{"compound": "Ba4Sc3O10", "space_group": "I4/mmm", "method": "r²SCAN", "atomic volume [Å^3/atom]": 15.4}
{"compound": "ordered MgSiSb1.5P0.5", "space_group": "C2", "method": "r2SCANh", "atomic volume [Å^3/atom]": 27.3}
{"compound": "KCu(CO3)F", "space_group": "Pmc2_1", "lab value": "volume = 12.87 Å³/atom (diffraction)", "method": "r²SCAN", "atomic volume [Å^3/atom]": 12.8}
{"compound": "AuSn3Se2", "space_group": "I4/mmm", "method": "r2SCAN+rVV10", "atomic volume [Å^3/atom]": 24.7}
{"compound": "Ti4NbC3N2", "space_group": "R-3m", "method": "r²SCAN", "atomic volume [Å^3/atom]": 10.1}
{"compound": "BaMg2Sb2", "space_group": "P-3m1", "lab value": "volume = 31.92 Å³/atom (diffraction)", "method": "r2SCAN+rVV10", "atomic volume [Å^3/atom]": 32.1}
{"compound": "wurtzite-stannite Cu2HgGeS4", "lab value": "Cu2HgGeS4 (I-42m): volume = 19.84 Å³/atom (diffraction)", "method": "HSE06", "atomic volume [Å^3/atom]": 20.2}
{"compound": "Ba2ScO4", "space_group": "I4/mmm", "method": "r²SCAN", "atomic volume [Å^3/atom]": 16.6}
{"compound": "Ba2YbNbO6", "space_group": "Fm-3m", "method": "r²SCAN", "atomic volume [Å^3/atom]": 14.8}
{"compound": "Th3IrSe2", "space_group": "Immm", "method": "r²SCAN", "atomic volume [Å^3/atom]": 27.1}
{"compound": "Au4SnO4", "space_group": "P4_2/n", "method": "r²SCAN", "atomic volume [Å^3/atom]": 17.1}
{"compound": "L12 Ni3Ge", "method": "r²SCAN", "atomic volume [Å^3/atom]": 11.0}
{"compound": "Hf5NbN6", "space_group": "C2/m", "method": "r²SCAN", "atomic volume [Å^3/atom]": 11.5}
{"compound": "K4RuO5", "space_group": "C2", "method": "r²SCAN", "atomic volume [Å^3/atom]": 17.9}
{"compound": "InAsS4", "space_group": "P2/m", "method": "vdW-DF3-opt2", "atomic volume [Å^3/atom]": 20.8}
{"compound": "TbCo9Si2", "space_group": "I4_1/amd", "method": "r²SCAN", "atomic volume [Å^3/atom]": 12.2}
{"compound": "Th2SiS", "space_group": "R-3m", "method": "r²SCAN", "atomic volume [Å^3/atom]": 25.8}
{"compound": "Sc4Ga3Sn", "space_group": "Imm2", "method": "r²SCAN", "atomic volume [Å^3/atom]": 20.9}
{"compound": "YZr2N2", "space_group": "Immm", "method": "r²SCAN", "atomic volume [Å^3/atom]": 16.0}
{"compound": "Ce2Co15Ni2", "space_group": "R-3m", "method": "r²SCAN", "atomic volume [Å^3/atom]": 12.8}
{"compound": "MgCdSe2", "space_group": "Pna21", "method": "HSEsol", "atomic volume [Å^3/atom]": 26.9}
{"compound": "PrMn2O5", "space_group": "Pbam", "lab value": "volume = 11.64 Å³/atom (diffraction)", "method": "r2SCAN+U", "atomic volume [Å^3/atom]": 11.8}
{"compound": "K2Zn6O7", "space_group": "P4_2/mnm", "lab value": "K2Zn6O7 (P42nm): volume = 13.20 Å³/atom (diffraction)", "method": "r²SCAN", "atomic volume [Å^3/atom]": 13.0}
{"compound": "Y3Te4", "space_group": "C2/m", "method": "r2SCAN+rVV10", "atomic volume [Å^3/atom]": 32.5}